crystal & space group & case & experiment & theory & remark & result \\
\hline
yttrium scandate & R-3 & - & - & r²SCAN+D3(BJ)-ATM & - & formation energy -3.86 eV per atom \\
Nb3S4 & P-3m1 & isolated sheet, 1 layer & bulk Nb3S4 (P63/m): band gap 0 eV (a metal, no gap) & HSE06+D3(BJ) & - & theoretical band gap 0.00 eV \\
L12-ordered CoPt3 & - & Be atom occupying a Co lattice site, 1 in 8 & - & r²SCAN+rVV10 & doubtful: it includes the strain energy of another functional's geometry & substitution energy -0.43 eV \\
Hf2Ta2TeS3Se4 & Cm & - & - & rev-vdW-DF2 & - & density of states within about 0.4 eV of the Fermi level 0.397 states/eV per atom; energy of mixing from HfTaS2Se2 and HfTaTe2Se2 in the P2/m structure 5.701 meV/atom \\
Zr5Sc3Si & Fmm2 & - & - & optB88-vdW & - & density of states within about 0.4 eV of the Fermi level 1.278 states/eV per atom \\
Cs3Cl2Br & P-3m1 & - & - & r2SCAN meta-GGA & - & volume 44.9 Å³ per atom \\
Sc4CNO2 & I4/mmm & neutral vacancy on the Sc sublattice (next to 2 C, 2 N and 2 O), 40-atom cell & - & r2SCAN meta-GGA & - & density of states within about 0.4 eV of the Fermi level 0.148 states/eV per atom \\
Mn2Ta2O7 & C2/m & vanadium atom occupying a Ta lattice site, 1 in 6 & - & r2SCAN meta-GGA & not the ground state & lattice constant a 6.577 Å; lattice constant b 8.916 Å; lattice constant c 5.311 Å; mean distance from the doped site to its 4 nearest neighbours 1.744 Å; change in volume per atom -2.051 % \\
Li2RhGa & F-43m & neutral vacancy on the Rh sublattice, 32-atom cell, from the pure elements & - & DFT-LDA & - & formation energy 1.21 eV \\
LiCu2TaSe3S & Cm & - & - & HSE06 hybrid DFT & doubtful & hole mass (harmonic mean over directions) 0.778 m_e \\
zinc bromide & I-42d & - & ZnBr2 (I41/acd): volume 29.42 Å³/atom (diffraction) & HSE06 hybrid DFT & - & volume 32.4 Å³ per atom \\
AgHg2BS4 & Pmn2_1 & - & - & r2SCAN meta-GGA & - & lattice constant a 7.796 Å; lattice constant b 6.619 Å; lattice constant c 6.456 Å \\
HfTiAuCu & P4mm & Co atom occupying a Cu lattice site, 25% Co & - & r²SCAN+SOC & - & density of states within about 0.4 eV of the Fermi level 0.677 states/eV per atom \\
Ca3Zn4 & C2/m & In substituting for Zn (8-fold site), 1 in 20 & - & HSE06 hybrid DFT & - & substitution energy -0.54 eV \\
Sn3Ge5Se2Te6 & Cm & - & - & r2SCAN meta-GGA & - & theoretical widest gap near the Fermi level 0.311 eV; theoretical gap between filled and empty levels 0.311 eV \\
Cu2ZrTe3(001) surface & C2/m & 7.1 Å film & - & BEEF-vdW & - & work function 4.38 eV \\